DFT results

Formula; Symmetry; Theory; Result; measured
Cu6CrO8; No. 225; r2SCAN+U; "maximum phonon frequency ω_max at the Gamma point (no NAC) 631 cm-1; fraction of the total IR intensity in the strongest line 51 %; IIR of the most intense line 3916 km/mol per formula unit; ΣI_IR/V (all modes) 41.53 km/mol per Å³; wavenumber of the most intense infrared absorption band 448 cm-1"; -
CsSm2CuSe4; No. 63; r2SCAN+rVV10; maximum phonon frequency ω_max at the Gamma point (no NAC) 205 cm-1; -
Li4Ni3Ti5O16; No. 8; r2SCAN+U; "maximum phonon frequency ω_max at the Gamma point (no NAC) 787 cm-1; fraction of the total IR intensity in the strongest line 6 %; IIR of the most intense line 1965 km/mol per formula unit; ΣI_IR/V (all modes) 110.24 km/mol per Å³"; -
3R-CuFeO2; -; r2SCAN+U; "maximum phonon frequency ω_max at the Gamma point (no NAC) 684 cm-1; fraction of the total IR intensity in the strongest line 76 %; IIR of the most intense line 1986 km/mol per formula unit; ΣI_IR/V (all modes) 57.35 km/mol per Å³; wavenumber of the most intense infrared absorption band 345 cm-1"; highest zone-centre phonon 692 cm⁻¹ (delafossite 3R rhombohedral, single crystal, 300 K, polarized micro-Raman)
BaSb2; No. 11; r²SCAN; "maximum phonon frequency ω_max at the Gamma point (no NAC) 166 cm-1; frequency of the lowest-lying optical mode 42 cm-1; vibrational frequency of barium moving in phase with its own copies 80.8 cm-1"; -
CaPtGa3; No. 107; r²SCAN; "maximum phonon frequency ω_max at the Gamma point (no NAC) 223 cm-1; frequency of the lowest-lying optical mode 73 cm-1; vibrational frequency of calcium moving in phase with its own copies 142.4 cm-1"; -
La2ThB2N4; No. 71; r²SCAN; maximum phonon frequency ω_max at the Gamma point (no NAC) 1029 cm-1; -
tetragonal LaVO4; -; r²SCAN; "maximum phonon frequency ω_max at the Gamma point (no NAC) 884 cm-1; Raman shift of the strongest line from 120 to 400 cm⁻¹ 375 cm-1; dS/dΩ of the strongest Raman line within 120–400 cm⁻¹ 286.4 10⁻⁹ per cm and steradian; Raman area ratio A_peak/A_total (strongest peak within 120–400 cm⁻¹ over full spectrum) 26 %; Raman efficiency summed over all non-longitudinal modes between 120 and 400 cm⁻¹ 548.8 10⁻⁹ per cm and steradian"; LaVO4 (monoclinic monazite, P21/c): highest zone-centre phonon 874.1 cm⁻¹ (powder, 300 K, Raman spectroscopy)
ScHf5N3; No. 12; r²SCAN; "maximum phonon frequency ω_max at the Gamma point (no NAC) 566 cm-1; frequency of the lowest-lying optical mode 47 cm-1; vibrational frequency of scandium moving in phase with its own copies 267 cm-1"; -
LiLa(CN2)2; P21/m; r²SCAN; "maximum phonon frequency ω_max at the Gamma point (no NAC) 2153 cm-1; Raman shift of the strongest line from 700 to 1400 cm⁻¹ 1326 cm-1; dS/dΩ of the strongest Raman line within 700–1400 cm⁻¹ 138.7 10⁻⁹ per cm and steradian; Raman area ratio A_peak/A_total (strongest peak within 700–1400 cm⁻¹ over full spectrum) 8 %; Raman efficiency summed over all non-longitudinal modes between 700 and 1400 cm⁻¹ 171.8 10⁻⁹ per cm and steradian"; -
SrCu5Al7; No. 44; r²SCAN; "maximum phonon frequency ω_max at the Gamma point (no NAC) 363 cm-1; frequency of the lowest-lying optical mode 99 cm-1; RMS phonon frequency 221.7 cm-1"; -
melilite-type Sr2ZnGe2O7; -; r²SCAN; "maximum phonon frequency ω_max at the Gamma point (no NAC) 853 cm-1; strongest IR line intensity at 770–1250 cm⁻¹ normalized to the sum over the entire spectrum 8 %; IR intensity of the strongest mode between 770 and 1250 cm⁻¹ 493 km/mol per formula unit; total IR intensity per unit volume between 770 and 1250 cm⁻¹ 4.11 km/mol per Å³; frequency of the strongest IR mode between 770 and 1250 cm⁻¹ 785 cm-1"; -
YVO4; I41/amd; r²SCAN; "maximum phonon frequency ω_max at the Gamma point (no NAC) 914 cm-1; Raman shift of the strongest line from 700 to 1400 cm⁻¹ 914 cm-1; dS/dΩ of the strongest Raman line within 700–1400 cm⁻¹ 329.6 10⁻⁹ per cm and steradian; Raman area ratio A_peak/A_total (strongest peak within 700–1400 cm⁻¹ over full spectrum) 31 %; Raman efficiency summed over all non-longitudinal modes between 700 and 1400 cm⁻¹ 534.8 10⁻⁹ per cm and steradian"; highest zone-centre phonon 891 cm⁻¹ (powder, FT-Raman)
Sc5SiS4; No. 87; r²SCAN; maximum phonon frequency ω_max at the Gamma point (no NAC) 390 cm-1; -
NiNb2O6; No. 136; r²SCAN; maximum phonon frequency ω_max at the Gamma point (no NAC) 851 cm-1; NiNb2O6 (columbite, orthorhombic, Pbcn): highest zone-centre phonon 882 cm⁻¹ (powder, 300 K, micro-Raman)
Sc5Zr3N8; No. 166; r²SCAN; "maximum phonon frequency ω_max at the Gamma point (no NAC) 607 cm-1; frequency of the lowest-lying optical mode 176 cm-1; RMS phonon frequency 401 cm-1"; -
Ruddlesden–Popper Sr3Ti2O7; I4/mmm; r²SCAN; "maximum phonon frequency ω_max at the Gamma point (no NAC) 689 cm-1; Raman shift of the strongest line from 120 to 400 cm⁻¹ 180 cm-1; dS/dΩ of the strongest Raman line within 120–400 cm⁻¹ 76.4 10⁻⁹ per cm and steradian; Raman area ratio A_peak/A_total (strongest peak within 120–400 cm⁻¹ over full spectrum) 17 %; Raman efficiency summed over all non-longitudinal modes between 120 and 400 cm⁻¹ 150.8 10⁻⁹ per cm and steradian"; -
Sb4O5I2; No. 14; r2SCAN+rVV10; "maximum phonon frequency ω_max at the Gamma point (no NAC) 819 cm-1; dS/dΩ of the strongest Raman line within 120–400 cm⁻¹ 534.5 10⁻⁹ per cm and steradian; Raman area ratio A_peak/A_total (strongest peak within 120–400 cm⁻¹ over full spectrum) 10 %; Raman efficiency summed over all non-longitudinal modes between 120 and 400 cm⁻¹ 2156.7 10⁻⁹ per cm and steradian"; -
chiolite-type Na5Cr3F14; -; r2SCAN+U; "maximum phonon frequency ω_max at the Gamma point (no NAC) 639 cm-1; fraction of the total IR intensity in the strongest line 17 %; IIR of the most intense line 886 km/mol per formula unit; ΣI_IR/V (all modes) 19.68 km/mol per Å³; wavenumber of the most intense infrared absorption band 528 cm-1"; -
Sr2Sc2Sn2O; I4/mmm; r2SCAN+rVV10; maximum phonon frequency ω_max at the Gamma point (no NAC) 332 cm-1; -
Y3Ni4B4C3; I4/mmm; r²SCAN; "maximum phonon frequency ω_max at the Gamma point (no NAC) 1282 cm-1; frequency of the lowest-lying optical mode 77 cm-1; vibrational frequency of yttrium moving in phase with its own copies 160.1 cm-1"; -
NbOF3; No. 19; r2SCAN+D4; "maximum phonon frequency ω_max at the Gamma point (no NAC) 989 cm-1; strongest Raman mode frequency 724 cm-1; area fraction of the strongest peak in the Raman spectrum 37 %"; -
baryte (BaSO4); -; r²SCAN; "maximum phonon frequency ω_max at the Gamma point (no NAC) 1234 cm-1; strongest IR line intensity at 770–1250 cm⁻¹ normalized to the sum over the entire spectrum 26 %; IR intensity of the strongest mode between 770 and 1250 cm⁻¹ 852 km/mol per formula unit; total IR intensity per unit volume between 770 and 1250 cm⁻¹ 28.93 km/mol per Å³"; highest zone-centre phonon 1167 cm⁻¹ (Raman)
Na3Cu2GaO6; No. 12; r²SCAN; maximum phonon frequency ω_max at the Gamma point (no NAC) 637 cm-1; -